| Crystal | Space group | Case | Functional | Remark | Result | experiment |
|---|---|---|---|---|---|---|
| InGaZnO₄ | No. 160 | (11-20) facet, 4.9 Å thick layer | MACE-MPA-0+D3(BJ) (machine-learned potential) | doubtful: the cells may differ in a second way, such as a distortion that only some of them made, so their differences needn't come from the stated change | surface energy per unit area 1.37 J/m^2 | - |
| GaAl₂SbAs₂ | No. 156 | (11-20) facet, 8.4 Å thick layer | DFT-PBE | - | average nearest-neighbor distance 2.505 Å; film thickness (nucleus to nucleus) 7.309 Å; smallest interatomic separation 2.463 Å | - |
| Zr₂CoNi₃Si₄ | No. 21 | - | DFT-PBEsol | - | magnetization M 0.09 μB/atom | - |
| zinc-blende AlAs | No. 216 | (110) facet, 10.0 Å thick layer | HSEsol | - | theoretical VBM–CBM gap 1.44 eV | bulk AlAs (F-43m): band gap 2.16 eV |
| Zn₃Ge | No. 139 | (100) facet, 6.0 Å thick layer | DFT-PBE | - | average nearest-neighbor distance 2.748 Å; film thickness (nucleus to nucleus) 4.546 Å; smallest interatomic separation 2.695 Å | - |
| AlP | No. 44 | neutral P vacancy defect, -1% biaxial strain in the (110) plane, 32-atom supercell | DFT-HSE06 | - | theoretical largest eigenvalue gap in the neighborhood of the Fermi level 1.344 eV; theoretical energy gap between occupied and unoccupied states 0.205 eV; total spin moment per cell 0.998 μ_B; maximum spin magnetic moment on a single atom 0.088 μ_B | undoped AlP (zincblende, F-43m): band gap 2.43 eV (300 K, indirect) |
| SrBiS₂F | No. 129 | two-dimensional structure, layer number N = 1 | r2SCAN+D3(BJ) | - | electron affinity (EA) 4.15 eV | - |
| MgSiP2O8 | Amm2 | neutral O interstitial, 24-atom cell, from the pure elements | SevenNet-l3i5 (machine-learned potential) | - | E_form 2.31 eV | - |
| Ta4Nb2C3 | Cm | - | DFT-PBEsol | - | density 12.78 g/cm^3; average nearest-neighbor distance 2.168 Å; cell length a 5.381 Å; cell length b 9.314 Å; c lattice constant 4.903 Å; conventional unit cell angle β 90.10 deg | - |
| MgSiN₂ | No. 160 | C substitutional on N (3-fold site), 1 of 14 replaced | DFT-PBE | doubtful: the moment doesn't fit the electron count, so bands are partly filled on this k-mesh | total spin moment per cell 0.778 μ_B; maximum spin magnetic moment on a single atom 0.084 μ_B | - |
| ordered Ta₀.₅Nb₀.₅C | No. 166 | neutral C vacancy defect, 28-atom simulation cell | DFT-PBEsol | - | DOS within ~0.4 eV of EF 0.359 states/eV per atom | - |
| HfNbO₄ | No. 59 | (010) facet, 3.6 Å thick layer | DFT-PBE | - | average nearest-neighbor distance 1.986 Å; film thickness (nucleus to nucleus) 2.080 Å; smallest interatomic separation 1.959 Å | - |
| ordered Sn₀.₂₅Si₀.₂₅Ge₀.₅ | No. 156 | neutral Ge vacancy defect (site 6 of 6), relative to the pure elements, supercell of 36 atoms | DFT-PBE | doubtful | E_form 1.08 eV | - |
| WHfSTe₃ | No. 156 | Ta substitutional on Hf, 1 of 4 replaced | r2SCAN+rVV10 | doubtful: it includes the strain energy of another functional's geometry | ΔE_sub 1.41 eV | - |
| ordered Cd₀.₂Zn₀.₈O | No. 8 | neutral O vacancy defect (site 2 of 5), 30-atom simulation cell | HSE06@PBE | - | theoretical largest eigenvalue gap in the neighborhood of the Fermi level 1.792 eV; theoretical energy gap between occupied and unoccupied states 1.792 eV | - |
| Cu | Fm-3m | Co substituting for Cu, 1 in 27 | DFT-PBEsol | - | ΔE_sub 0.62 eV | - |